Formula & Symmetry & Case & Method & Remark & Top optical phonon [cm⁻¹] & experimental value \\
\hline
cuprite dicopper oxide & - & - & SevenNet-l3i5 (machine-learned potential) & without LO-TO splitting & 567 & highest zone-centre phonon = 605 cm⁻¹ (cuprite, single crystal, infrared reflectance with Kramers-Kronig transformation) \\
TiO2 & Pnma & +2.25% shear strain between [100] and [001] & GFN1-xTB (tight binding) & doubtful: it relaxed to a cell whose proportions differ from the given one's by over 8%; without LO-TO splitting & 818 & unstrained TiO2 (rutile, P42/mnm): highest zone-centre phonon = 826 cm⁻¹ (B2g, highest Raman-active mode) \\
tetragonal Mg1 O2 Zn1 & P-4m2, #115 & - & DFT-PBEsol & without LO-TO splitting & 537 & - \\
orthorhombic As3 Ga2 In1 & Imm2, #44 & ε_biax = +0.5% in the (010) plane & GFN1-xTB (tight binding) & without LO-TO splitting & 251 & - \\
monoclinic Au1 Co1 Cu2 Sn4 & P2/m, #10 & - & MACE-MPA-0 (machine-learned potential) & without LO-TO splitting & 209 & - \\
tetragonal Sb1 Se5 Ta1 & I4mm, #107 & - & MACE-MPA-0 (machine-learned potential) & without LO-TO splitting & 253 & - \\
tetragonal Ba1 Ca1 O6 Sn2 & P4/mmm, #123 & - & DFT (LDA) & without LO-TO splitting & 818 & - \\
CuPt-ordered In2PAs & - & - & DFT-PBEsol & without LO-TO splitting & 300 & - \\